Task: estimate the PBEsol+D3 result for In2S3 (indium sulfide) (#167) ((11-20)-plane biaxial strain: -3%).
Answer: strain-induced change in total energy 14.01 meV per atom and mean in-plane stress σ_∥ (positive = tensile) -3.505 GPa

Q: What does vdW-DF3-opt2 give for Ru3CoY2P4 (#21) ((001)-plane biaxial strain: +1%)?
A: The N(E) within ~0.2 eV of E_F is 0.542 states/eV per atom.

Task: estimate the HSE12s result for Ca4As2ClBr (#10).
Answer: mean atomic volume 27.9 Å^3/atom

Q: What does DFT (r2SCAN) give for In3AlP4 (R3m)?
A: The mean atomic volume is 24.4 Å^3/atom.

Q: What does hybrid DFT (HSE06) give for GeTe2 (germanium ditelluride) (#140)?
A: The Γ-point frequency of the computational cell's topmost phonon branch is 180.0 1/cm.

Task: estimate the DFT (r2SCAN) result for K3NaN4Br2 (Cm).
Answer: average distance from the Br site to its 6 nearest neighbors 3.165 Å

Task: estimate the BEEF-vdW result for CaPtAsN (P4/nmm).
Answer: mean atomic volume 17.8 Å^3/atom

Task: estimate the BLYP result for AgAuCa2 (#123).
Answer: N(E) within ~0.2 eV of E_F 0.758 states/eV per atom, Fermi velocity averaged over the Fermi surface 5.805 10⁵ m/s, Voigt–Reuss–Hill shear modulus 22.71 GPa, Hill-averaged Young's modulus 58.36 GPa, elastic constant C11 77.21 GPa and elastic constant C12 25.18 GPa

Task: estimate the vdW-DF-C09 result for tetradymite (Bi2Te2S) (#166).
Answer: mean atomic volume 30.7 Å^3/atom
Measurements on it find a volume of 32.29 Å³/atom (diffraction).

Q: What does hybrid DFT (HSE06) give for ZnInScSe3 (#63)?
A: The calculated band-gap energy is 1.84 eV.

Task: estimate the DFT (PBEsol) result for SnNa2GeCl6 (#146).
Answer: lowest optical phonon frequency at Γ (imaginary shown as negative) 46.86 1/cm, mean clamped-ion dielectric constant 3.603 and mean long-wavelength refractive index 1.898

Task: estimate the DFT (PBEsol) result for Cu3Sc3SiSe8 (P-4) (-3.6% biaxial strain in the (001) plane).
Answer: strain-induced change in total energy 4.782 meV per atom and mean in-plane stress σ_∥ (positive = tensile) -0.939 GPa

Q: What does HSEsol give for SnInAu2 (#6)?
A: The calculated band-gap energy is 0.00 eV.

Q: What does rVV10 give for VSeCl (#12)?
A: The net magnetic moment μ is 0.14 μB per atom.

Q: What does DFT (LDA) give for InGeGaTe3 (#107) ((100)-plane biaxial strain: -1%)?
A: The calculated band-gap energy is 0.00 eV.

Task: estimate the r²SCAN+rVV10 result for TiIr2In (Fm-3m).
Answer: N(E) within ~0.2 eV of E_F 1.166 states/eV per atom and Fermi velocity averaged over the Fermi surface 2.106 10⁵ m/s